DFT results

Within HSE06, orthorhombic Hf6Zn5CoN2 (Ima2, No. 46) (intermediate pair configuration) (remark: doubtful: the average over energy may be far from the value at the Fermi level itself, and can even change the other way) is found to have a near-Fermi-level density of states (DOS, window half-width ≈ 0.4 eV) of 0.429 states/eV per atom.
BaSrLa2Cu2S6 (Amm2) was studied in PET-OMat-S+D3(BJ) (machine-learned potential), where its polycrystalline shear modulus in the Voigt-Reuss-Hill approximation equals 20.77 GPa, its aggregate Young's modulus Y (VRH) equals 55.03 GPa, its maximum phonon frequency at Γ (simulation cell) equals 309.0 cm-1, its Voigt-Reuss-Hill Poisson ratio ν_VRH equals 0.324, its longitudinal wave speed cL in a polycrystal equals 4.064 km/s and its transverse acoustic velocity vT in polycrystalline form equals 2.072 km/s.
HoTiGe (P4/nmm) was studied in PBEsol, where its average volume per atom equals 20.4 Å³/atom. Measurements on it find a volume of 20.30 Å³/atom (diffraction).
A Ge(In) center in orthorhombic Cu2InAlO4 (Imm2, No. 44) (1/4 substitution) was studied in HSE06, where its computed width of the largest electronic gap close to EF equals 1.384 eV and its computed energy of the lowest unoccupied state relative to the highest occupied state equals 0.000 eV.
A neutral Vac(Y) center in orthorhombic YRhPt (Imma, No. 74) (36 atoms per supercell, pure elements as reference) was studied in r2SCAN+SOC (remark: doubtful: it includes the strain energy of another functional's geometry), where its defect formation energy equals 2.09 eV.
Within rev-vdW-DF2, monoclinic ZrSnS2Se2 (Cm, No. 8) is found to have an average volume per atom of 24.5 Å³/atom.
the (010) orthorhombic RhNi3Si2 surface (Pmc21, No. 26) (20.7 Å slab) was studied in PBEsol, where its surface energy per unit area equals 2.44 J/m2.
Within PBEsol, a neutral Vac(N) center (next to 1 Al and 3 Sc) in monoclinic Sc2Ga3Al3N8 (Pm, No. 6) (32 atoms per supercell, pure elements as reference) is found to have a defect formation energy of 4.52 eV.
Within PET-OMat-S+D3(BJ) (machine-learned potential), a S(Cl) center in tetragonal Cs2AgAuCl2Br4 (I4/mmm, No. 139) (1/8 substitution) is found to have a substitution energy of 2.69 eV.
Within r2SCAN, a neutral As vacancy (site 1 of 4) in Ga3Al2PAs4 (P1) (30-atom cell) is found to have an average outward breathing displacement of the defect's nearest neighbours of -0.243 Å and a maximum host-atom displacement of 0.406 Å.
Ba2Si3O8 (P21/c) was studied in HSE06, where its average volume per atom equals 15.8 Å³/atom. When Ba2Si3O8 (P21/c) is measured, the volume is 15.64 Å³/atom (diffraction).
the (100) tetragonal Mg5Sc3 surface (I4/mmm, No. 139) (12.6 Å slab) was studied in MVS, where its work function equals 3.87 eV.
Within r2SCAN+SOC, the (100) tetragonal BaCuSeF surface (P4/nmm, No. 129) (6.2 Å slab) (remark: doubtful: it includes the strain energy of another functional's geometry) is found to have a surface energy per unit area of 0.53 J/m2.
An O(N) center (next to 3 Cr and 3 Ti) in monoclinic TiMo2CrN4 (Cm, No. 8) (1/16 substitution) was studied in PBEsol (remark: doubtful: the cells may differ in a second way, such as a distortion that only some of them made, so their differences needn't come from the stated change), where its near-Fermi-level density of states (DOS, window half-width ≈ 0.4 eV) equals 0.466 states/eV per atom, its near-EF spin polarization equals 3.96 %, its total spin magnetic moment of the cell equals 0.435 μ_B and its largest local spin magnetic moment μ_spin equals 1.367 μ_B.
Within r2SCAN, As substituting for Si in CePtSi (I41md) (25% As) is found to have a total spin magnetic moment of the cell of 2.512 μ_B and a largest local spin magnetic moment μ_spin of 0.543 μ_B.
Within PBEsol, an In(Nb) center in double perovskite strontium aluminum niobate (1/4 substitution) (remark: doubtful: the moment doesn't fit the electron count, so bands are partly filled on this k-mesh) is found to have a total spin magnetic moment of the cell of 1.193 μ_B and a largest local spin magnetic moment μ_spin of 0.082 μ_B.